## trigonal PbSiP2 [P3m1]
PET-MAD-S 1.6 (machine-learned potential) results
G_VRH: 9.17 GPa
Young's modulus (Voigt–Reuss–Hill average): 23.77 GPa
elastic stiffness c11: 93.44 GPa
elastic stiffness c12: 28.56 GPa
elastic stiffness c13: 2.03 GPa
elastic stiffness c33: 10.66 GPa

## monoclinic InAl3N4 [Cm], -1.5% uniaxial strain parallel to [010]
PET-MAD-S 1.6 (machine-learned potential) results
total energy per atom referenced to zero strain: 2.280 meV per atom
applied uniaxial stress (σ > 0 for tension): -4.321 GPa

## trigonal Ag2Al3 [P-3m1], -4.5% [0001] uniaxial strain, lateral dimensions fixed
r2SCAN+D4 results
electronic density of states near the Fermi level (within about 0.2 eV): 0.249 states/eV per atom

## tetragonal LaCo2GeSi [I4mm], -1.5% equibiaxial strain in (110)
PBE results
mean atomic volume: 16 Å^3/atom

## rhombohedral graphite (C), +2% equibiaxial strain in (0001)
LDA results
total energy per atom referenced to zero strain: 23.69 meV per atom
half-trace of the in-plane stress tensor (compression negative): 24.56 GPa

## orthorhombic HgPb3STe3 [Pmm2]
PBEsol results
G_VRH: 21.18 GPa
Young's modulus (Voigt–Reuss–Hill average): 53.81 GPa

## tetragonal Cs2ClBr [P4/mmm]
PBE results
mass per unit volume: 3.981 g/cm³
mean NN distance: 3.704 Å
lattice constant a: 4.297 Å
unit-cell edge length c: 8.610 Å
average nearest-neighbor distance at the 14-coordinate Cs site: 3.971 Å

## tetragonal Ba2MgCl4I2 [I4/mmm], 1 GPa
HSE06@PBE results
calculated lowest direct band-gap energy E_dir: 4.683 eV

## HfZrSe4 [I-4m2], +3% uniaxial strain along [001], other dimensions held
PBE results
frequency of the lowest Γ-point optical mode (negative values denote imaginary frequencies): -30.30 cm⁻¹

## trigonal Zn2SSe [P3m1], (0001)-plane biaxial strain: +2.25%, cell clamped out of plane
PBEsol+D3 results
effective mass of electrons: 0.13 m_0

## tetragonal BaSrHf2O6 [P4/mmm]
rev-vdW-DF2 results
remark: doubtful
orientationally averaged effective hole mass (harmonic average): 1.153 m_0

## monoclinic SnSiO4 [C2/m], -2% equibiaxial strain in (100)
MACE-MPA-0 (machine-learned potential) results
mean atomic volume: 20 Å^3/atom

## orthorhombic Pd3Nb2S8 [Pbam], -0.75% equibiaxial strain in (001)
PET-OMat-S (machine-learned potential) results
mean atomic volume: 21 Å^3/atom

## rhombohedral Zr3Ta5C8 [R-3m]
MACE-MPA-0 (machine-learned potential) results
frequency of the lowest Γ-point optical mode (negative values denote imaginary frequencies): 62.14 cm⁻¹

## B3 AlP
PBE results
calculated lowest direct band-gap energy E_dir: 3.258 eV
measured: smallest direct gap 3.62 eV (experimental value from Madelung's handbook)

## monoclinic Ta3Hf2C5 [C2/m]
PBE results
mass per unit volume: 13.64 g/cm³
mean NN distance: 2.251 Å
lattice constant a: 10.14 Å
cell parameter along the b axis: 4.548 Å
unit-cell edge length c: 7.164 Å
cell angle beta (conventional cell): 135.0 degrees

## PbZrBr6 [P312]
HSE06 results
calculated lowest direct band-gap energy E_dir: 3.595 eV

## trigonal Cd2ZnS2Se [P3m1], +1.2% uniaxial strain parallel to [11-20]
PBE results
lattice constant a: 4.142 Å
unit-cell edge length c: 10.15 Å
mass per unit volume: 4.731 g/cm³
mean NN distance: 2.483 Å
distance from zinc to the closest atom in its first coordination shell: 2.351 Å
longest center-to-vertex distance in the Zn coordination polyhedron: 2.530 Å

## cubic Li8SeS3 [Pm-3m]
AM05 results
orientationally averaged effective hole mass (harmonic average): 0.698 m_0

## monoclinic Ga5AlP5As [Cm]
PBE+D3(BJ) results
remark: doubtful: it includes the strain energy of another functional's geometry
heat of formation: -0.2 eV atom⁻¹

## tetragonal Li2SrTaNbO7 [P4/nmm]
PBEsol results
orientationally averaged effective hole mass (harmonic average): 1.562 m_0
energy relative to the ordered P4/mmm structure: -0.014 meV per atom

## CuPt-ordered InGaAs2, -1% equibiaxial strain in (0001)
PBEsol results
total energy per atom referenced to zero strain: 2.163 meV per atom
half-trace of the in-plane stress tensor (compression negative): -1.326 GPa

## SnGeO4, sheet
rSCAN results
E_vac − E_VBM: 8.9 eV

## trigonal Ga5YN6 [P3m1]
PBE results
effective mass of electrons: 0.16 m_0